Compound & Symmetry & Case & Functional & Remark & Result & experimental value \\
\hline
Fe2Co4PdPt8Al & P4/mmm & - & DFT (r2SCAN) & - & density 15.31 g/cc; E$_{compound}$ − E$_{competing}$ phases 42 meV atom⁻¹; cohesion energy 5.41 eV atom⁻¹; density of states at the Fermi level 0.62 per eV per atom & - \\
Zn$_2$SnGeN$_4$ & Pc & - & r²SCAN+rVV10 & - & E$_f$ -0.3 eV atom⁻¹ & - \\
Fe$_5$Pt$_4$Ge & P4/m & - & DFT (r2SCAN) & - & maximum on-site magnetic moment 3.19 μ_B; magnetisation μ$_{0M}$ 1.38 T; absolute value of the spin polarization at E$_F$ 37 %; magnetic energy difference ΔE = E$_{other}$ − E$_{FM}$ (lowest-energy other order) 74 meV per magnetic atom & - \\
Zr$_3$SnO$_8$ & P-43m & - & DFT (r2SCAN) & - & density 6.40 g/cc; E$_{compound}$ − E$_{competing}$ phases 48 meV atom⁻¹; cohesion energy 6.79 eV atom⁻¹ & - \\
cobalt(II) pyrophosphate & P2$_1$/c & - & r²SCAN+U & - & atomic volume 11 A^3/atom & volume = 10.95 Å³/atom (diffraction) \\
TaW2Mo & Immm & - & DFT (r2SCAN) & - & density 16.46 g/cc; E$_{compound}$ − E$_{competing}$ phases 6 meV atom⁻¹; cohesion energy 7.50 eV atom⁻¹; density of states at the Fermi level 0.38 per eV per atom & - \\
Pb$_2$RuIrO$_7$ & Imma & - & DFT (r2SCAN) & - & E$_f$ -1.1 eV atom⁻¹ & - \\
CaTaN$_2$ & R-3m & - & DFT (r2SCAN) & - & shear elastic modulus 158 GPa; Young's modulus of elasticity 381 GPa & - \\
Li$_3$Ag$_2$Sc$_3$In$_2$O$_{10}$ & P-3m1 & - & DFT (r2SCAN) & - & shear elastic modulus 42 GPa; Young's modulus of elasticity 113 GPa & - \\
MnPd15S16 & C2/m & - & DFT (r2SCAN) & the magnetic order is undecided & maximum on-site magnetic moment 3.78 μ_B; magnetisation μ$_{0M}$ 0.09 T; absolute value of the spin polarization at E$_F$ 5 %; magnetic energy difference ΔE = E$_{other}$ − E$_{FM}$ (lowest-energy other order) 2 meV per magnetic atom & - \\
MgBe3Te4 & P-4m2 & - & an optimally tuned hybrid with spin-orbit coupling & - & calculated band gap E$_g$ 3.0 eV & - \\
CsRbNa$_2$TiO$_4$ & Ima2 & - & r²SCAN+rVV10 & - & atomic volume 18 A^3/atom & - \\
Ta$_6$PdBi & Cmcm & - & DFT (PBEsol) & - & atomic volume 19 A^3/atom & - \\
Tl2TiO3 & Pnma & (302) surface & r²SCAN+rVV10 & - & surface energy 0.5 J/m2 & - \\
NdCu2O4 & C2/c & - & DFT (r2SCAN) & - & E$_f$ -1.8 eV atom⁻¹ & - \\
CsCl-type ScIr & - & (110) surface plane & DFT (r2SCAN) & - & work function 4.2 eV & - \\
Rb$_3$Sc$_8$S$_{12}$ & C2/m & - & DFT (r2SCAN) & - & bulk modulus 65 GPa & - \\
cubic Laves phase LaAl2 & Fd-3m & - & DFT (r2SCAN) & - & Fermi velocity (RMS average) 4.54 10⁵ m/s; a-axis plasma frequency 3.83 eV; plasma frequency along the b axis 3.83 eV; plasma frequency along the c axis 3.83 eV & - \\
Ru$_2$NbO$_6$ & Cmmm & - & DFT (r2SCAN) & the magnetic order is undecided & maximum on-site magnetic moment 0.68 μ_B; magnetisation μ$_{0M}$ 0.00 T; absolute value of the spin polarization at E$_F$ 0.00 % & - \\
Ti$_3$V$_8$CrB$_4$C$_8$ & Amm2 & - & DFT (r2SCAN) & - & net spin moment 0.0 Bohr magnetons per atom & - \\
MgNb2O4 & Pnnm & (110) surface & DFT (r2SCAN) & - & surface energy 1.8 J/m2 & - \\
hafnium titanate & P2/c & - & DFT (r2SCAN) & - & E$_f$ -3.5 eV atom⁻¹ & HfTiO4 (orthorhombic alpha-PbO2 type, disordered, Pbcn): formation enthalpy = -2034 kJ/mol (powder, 298 K, oxide-melt solution calorimetry with tabulated oxide enthalpies) \\
orthorhombic indium vanadate & - & (011) surface plane & r²SCAN+rVV10 & - & surface energy 0.9 J/m2 & - \\
ZnSnSbAs & Cc & - & the study of doping limits (r²SCAN+rVV10, against HSE06's band edges) & - & n-type doping limit (E$_{CBM}$ − E$_F$) -0.08 eV; Fermi-level limit for hole doping, measured upward from the top of the valence band -0.40 eV & - \\
TlScW$_2$O$_8$ & C2/c & $\mathrm{Vac_{Tl}}^{×}$ center, Tl-rich regime & DFT (r2SCAN) & - & formation energy E$_f$ 2.8 eV & - \\
rubidium ditungstate & C2/c & - & DFT (r2SCAN) & - & density 4.99 g/cc; E$_{compound}$ − E$_{competing}$ phases 67 meV atom⁻¹; cohesion energy 5.71 eV atom⁻¹ & - \\
Ag$_2$HgSiSe$_3$S & Cm & - & r²SCAN+rVV10 & - & shear elastic modulus 11 GPa; Young's modulus of elasticity 31 GPa & - \\
Y$_{10}$Pt$_5$Bi & P4/nbm & - & BEEF-vdW & - & E$_f$ -0.9 eV atom⁻¹ & - \\
KGd$_2$H$_2$S$_2$ & P6$_3$/mmc & - & DFT (r2SCAN) & the magnetic order is undecided & maximum on-site magnetic moment 6.92 μ_B; magnetisation μ$_{0M}$ 1.21 T; absolute value of the spin polarization at E$_F$ 82 %; magnetic energy difference ΔE = E$_{other}$ − E$_{FM}$ (lowest-energy other order) 0.0 meV per magnetic atom & - \\
Sc$_3$TaN$_4$ & Cmmm & (201) surface plane & r²SCAN+rVV10 & - & surface energy 1.7 J/m2 & - \\
Co3CuGe4 & R3 & - & DFT (r2SCAN) & - & net spin moment 0.1 Bohr magnetons per atom & - \\
InSn$_2$Sb & R3m & - & r²SCAN+rVV10 & - & E$_f$ -0.1 eV atom⁻¹ & - \\